L12 Pd3Fe (Pm-3m), (111) surface, 9.0 Å film / GGA-PBE / DOS within ~0.2 eV of EF: 0.886 states/eV per atom / spin polarisation near the Fermi level: -52.20 % / maximum spin magnetic moment on a single atom: 3.304 μB
Pb5S3Se2 (R-3m), (11-20) surface, 8.5 Å film / GGA-PBEsol / VBM depth below vacuum: 4.65 eV
orthorhombic AlAs2Ga2Sb (Pmn21, no. 31) / GGA-PBEsol / atomic volume: 24.8 Å³ per atom
rhombohedral HfN4Ti3 (R-3m, no. 166), neutral missing N atom (v_N) (next to 6 Ti), calculated in a cell of 32 atoms / r²SCAN / DOS within ~0.4 eV of EF: 0.396 states/eV per atom
monoclinic S2Se2SnTi (P2/m, no. 10), ultrathin sheet, 1 layer thick / PBE+D3(BJ) / DOS within ~0.2 eV of EF: 0.207 states/eV per atom
alpha-OSn / MACE-MPA-0 (machine-learned potential) (remark: doubtful: it includes the strain energy of another functional's geometry) / ΔEf: -1.40 eV/atom; vs experiment: formation enthalpy -68.4 kcal/mol (single crystal, 298 K)
tetragonal InPb4Te5 (100) (I4/mmm, no. 139), film thickness 6.8 Å / AM05 (remark: doubtful) / DOS within ~0.2 eV of EF: 0.269 states/eV per atom
W3Ge2Si4 (Fmm2), neutral Si vacancy (next to 5 Si and 5 W), 27-atom cell, from the pure elements / rSCAN (remark: doubtful: it includes the strain energy of another functional's geometry) / energy of formation: 2.48 eV
orthorhombic Ba2IrO8RhSr2 (Amm2, no. 38) / GGA-PBEsol / net spin moment: 0.08 Bohr magnetons per atom
wurtzite InAs (P63mc) / r²SCAN / atomic volume: 28.5 Å³ per atom; vs experiment: InAs (F-43m): volume 27.79 Å³/atom (diffraction)
monoclinic GeSi6 (Cm, no. 8), neutral Si antisite on the Ge site (Si_Ge) (site 2 of 2), calculated in a cell of 42 atoms / PBE0@PBE / calculated largest gap near EF: 1.717 eV / calculated occupied-unoccupied gap: 1.717 eV
GaAl2Sb3 (P3m1), (11-20) surface, 10.9 Å film / r2SCAN+rVV10 / E_vac − E_CBM: 4.28 eV
rhombohedral CdF6Pt (R-3, no. 148), Bi at the Pt position (Bi_Pt), 1 out of 4 / GGA-PBE / net spin magnetisation per cell: 1 μB / maximum spin magnetic moment on a single atom: 0.178 μB
rhombohedral GaInTe2 (R-3m, no. 166) / SCAN / DOS within ~0.2 eV of EF: 0.403 states/eV per atom / average band velocity magnitude at EF: 9.656 10⁵ m/s
monoclinic As3In5P2 (Cm, no. 8), neutral missing As atom (v_As) (site 1 of 3), calculated in a cell of 30 atoms / LDA (remark: doubtful) / net spin magnetisation per cell: 0.000 μB / maximum spin magnetic moment on a single atom: 0.000 μB
rhombohedral IrLi2O6Re (R-3, no. 148), Zn at the Li position (Zn_Li), doped with 12.5% zinc / HSE / calculated largest gap near EF: 0.737 eV / calculated occupied-unoccupied gap: 0.000 eV / net spin magnetisation per cell: 0.998 μB / maximum spin magnetic moment on a single atom: 0.243 μB
tetragonal As4Be2GeSi (I-4, no. 82), neutral Si antisite on the Be site (Si_Be) (site 2 of 2), calculated in a cell of 40 atoms / GGA-PBEsol / average outward displacement of the defect's nearest neighbors: 0.124 angstrom / maximum displacement of a host atom from its unrelaxed position: 0.125 angstrom
rhombohedral AlGa2InO6 (R3, no. 146) / GGA-PBEsol / elastic stiffness constant C44: 77.91 GPa / maximum zone-centre phonon frequency ω_max of the modelled cell: 662.8 cm⁻¹ / mixing energy relative to InAl3O6 and InGa3O6 in the R3 structure: 2.127 meV per atom / νH: 0.309 / longitudinal wave speed cL in a polycrystal: 7.246 km s⁻¹ / polycrystalline transverse sound velocity: 3.809 km s⁻¹
tetragonal MoSi4W (101) (P4/mmm, no. 123), film thickness 8.9 Å / GGA-PBEsol / calculated energy gap: 0.00 eV
GaAl3N4 (P3m1), (11-20) surface, 4.7 Å film / GGA-PBE / E_vac − E_CBM: 3.66 eV
monoclinic Cd5Mg2O8Zn (Cm, no. 8) / r²SCAN / harmonic mean of the directional hole effective masses: 0.677 m_e / mixing energy relative to MgZn3O4 and MgCd3O4 in the Cmc21 structure: 6.929 meV per atom
tetragonal Cd2SeTe (P-4m2, no. 115) / MACE-MPA-0 (machine-learned potential) / atomic volume: 33.3 Å³ per atom
monoclinic AlGaInP3 (010) (Cm, no. 8), film thickness 4.0 Å / MS2 / E_vac − E_CBM: 3.64 eV
β-N4Si3, Se at the N position (Se_N) (site 2 of 2), 1 out of 16 / PBE+D3 / calculated largest gap near EF: 2.368 eV / calculated occupied-unoccupied gap: 0.000 eV; vs experiment: undoped N4Si3 (cubic spinel, Fd-3m): band gap 4.8 eV (powder, soft X-ray absorption and emission spectroscopy)